Within LDA, a (001)-oriented film of MnTe2 (ca. 8 Å thick, outermost manganese exchanged for titanium) (remark: doubtful) is found to have a D(E) averaged from about 0.2 eV below to about 0.2 eV above E_F of 0.260 states/eV per atom and a degree of spin polarisation around E_F of 5.44 %.
Within PBEsol, the (001) surface of B20 MnSi [P213] (6.7 Å film) is found to have a specific surface energy of 2.46 J/m2.
Within SevenNet-0 (machine-learned potential), the (0001) face of quartz (SiO2) [P3121] (d_slab = 7.3 Å) is found to have a specific surface energy of 2.21 J/m2. Experimentally, SiO2 (quartz, P3121) has a mean surface energy of 0.78 J/m² (powder).
Within revPBE, ZrTi3S7O [Cm] (remark: doubtful) is found to have an electron band mass of 1.98 mₑ.
Within HSE06@PBE, the (10-10) face of 4H-SiC [P63mc] (H-terminated 5.4 Å slab) is found to have an ionization energy of 5.72 eV.
Within PBE, substitutional N on the O site (N_O) in ceria (CeO2) [Fm-3m] (6.25% N substitution) is found to have a unit cell dimension a of 5.472 angstrom, an average nearest-neighbor distance at the 4-coordinate dopant site of 2.378 angstrom and a change in cell volume per atom of 0.483 %.
The (100) face of tetragonal ordered Zr0.5Hf0.5O2 [I-4m2] (d_slab = 8.1 Å) was studied in SCAN (remark: doubtful: it includes the strain energy of another functional's geometry), where its specific surface energy equals 1.11 J/m2.
Within MACE-MPA-0 (machine-learned potential), the (010) face of monoclinic MgZn2S3 [Cc] (d_slab = 17.2 Å) is found to have a specific surface energy of 0.50 J/m2.
Within HSE06@PBE, the (11-20) face of rhombohedral ordered Ge0.25Si0.75 [R3m] (H-terminated 11.6 Å slab) is found to have a calculated electronic band gap of 1.55 eV.
Within PBEsol, a free-standing 2D crystal of orthorhombic TaWSe4 [Pmmn] (layer count 2) is found to have a calculated electronic band gap of 0.00 eV.
Within PBE, a neutral Ge monovacancy (V_Ge) (site 7 of 8) in trigonal Ge2Sn [P3m1] (36-atom supercell) is found to have a D(E) averaged from about 0.4 eV below to about 0.4 eV above E_F of 0.236 states/eV per atom.
Within PBE, the (110) surface of MgCdO2 [P4/mmm] (4.6 Å film) is found to have an ionization energy of 4.29 eV.
Within PBE, the (10-10) face of hexagonal Ta2NbN3 [P-62c] (d_slab = 13.6 Å) is found to have a ⟨d_NN⟩ of 2.053 angstrom, a height difference between the highest and lowest nuclei in the film of 12.59 angstrom and a smallest interatomic separation of 1.961 angstrom.
Within MACE-MPA-0 (machine-learned potential), bcc In is found to have a volume of 27.5 Å³/atom. Measurements on In (I4/mmm) find a volume of 26.14 Å³/atom (diffraction).
Within r2SCAN, the (100) face of tetragonal Hf3Ge2 [P4/mbm] (d_slab = 14.2 Å) (remark: doubtful: it includes the strain energy of another functional's geometry) is found to have a specific surface energy of 2.30 J/m2.
Within HSE06, a free-standing 2D crystal of MgGe5O6 (remark: doubtful) is found to have an EA of 2.80 eV.